Relaxed structures from a DFT study of interstitial As in Si3N4 (P63/m)

They can include metastable forms and reference structures, such as a clean host or a free molecule. Learned potentials proposed many of the starting structures, and made any amorphous part.

A periodic cell (AsN48Si36, atomic moments summing to 0.6 μB), relaxed in r2SCAN with forces of up to 0.20 eV/Å left:
85
Lattice="3.8028 -6.5866 5.8122 -7.6055 0 5.8122 -3.8028 -6.5866 -5.8122" pbc="T T T"
N -2.787 -8.759 -2.19
N -6.187 -6.387 -2.179
N -2.433 -4.63 -2.181
N -1.047 -10.979 -0.72
Si -3.592 -9.256 -0.73
N -5.177 -8.557 -0.73
N -8.971 -6.78 -0.735
N -1.41 -6.787 -0.731
Si -6.214 -5.442 -0.725
Si -1.593 -5.063 -0.733
N -4.811 -4.432 -0.724
N -1.394 -1.986 -0.741
Si -0.219 -10.51 0.729
N -7.614 -8.797 0.739
N -0.022 -8.792 0.712
N -2.792 -8.749 0.72
Si -6.012 -8.117 0.728
Si -8.981 -7.734 0.719
Si -1.39 -7.738 0.72
N -6.198 -6.394 0.725
N -2.427 -4.62 0.723
Si -4.013 -3.923 0.724
N -3.795 -2.212 0.719
Si -2.215 -1.52 0.716
Si -7.409 -2.701 2.139
Si -2.419 -12.028 2.173
Si -5.363 -11.639 2.184
N -3.774 -10.965 2.167
N -1.013 -11.015 2.179
Si -3.588 -9.252 2.175
N -5.171 -8.547 2.176
N -9.016 -6.792 2.173
N -1.42 -6.792 2.175
Si -6.219 -5.45 2.178
Si 1.299 -5.45 2.175
Si -9.203 -5.064 2.176
Si -1.604 -5.07 2.175
N -7.599 -4.411 2.177
N -4.817 -4.424 2.183
N -0.021 -4.363 2.158
Si 0.203 -2.652 2.167
N -1.379 -1.962 2.17
N -6.121 -11.025 3.645
Si -0.216 -10.516 3.632
N -7.613 -8.772 3.631
N -2.79 -8.753 3.629
N -0.031 -8.802 3.639
Si -6.008 -8.117 3.633
Si 1.553 -8.127 3.624
Si -8.991 -7.732 3.628
Si -1.387 -7.737 3.635
N -6.199 -6.389 3.634
N 1.204 -6.396 3.632
N -2.425 -4.629 3.635
Si -4.008 -3.94 3.639
N -3.783 -2.228 3.65
N -6.592 -2.13 3.586
Si -2.201 -1.522 3.631
Si -5.113 -1.149 3.631
Si -7.793 -10.486 3.677
Si -5.366 -11.631 5.089
N -3.776 -10.973 5.099
Si -3.582 -9.256 5.081
N -5.167 -8.543 5.095
N -1.424 -6.793 5.096
Si -6.236 -5.443 5.085
Si 1.359 -5.433 5.081
Si -1.585 -5.068 5.089
N -7.601 -4.378 5.066
N -4.821 -4.432 5.098
N -0.005 -4.38 5.083
Si -7.406 -2.658 5.069
N -6.237 -11.218 6.528
N -2.752 -8.792 6.531
Si -6.038 -8.13 6.532
Si -1.358 -7.747 6.539
N -6.259 -6.397 6.537
N 1.421 -6.385 6.525
N -2.397 -4.584 6.541
Si -3.997 -3.929 6.539
N -6.587 -2.166 6.519
N -5.27 -8.717 7.982
N -1.205 -6.786 7.99
N -4.808 -4.475 8.031
As -3.815 -6.528 8.623
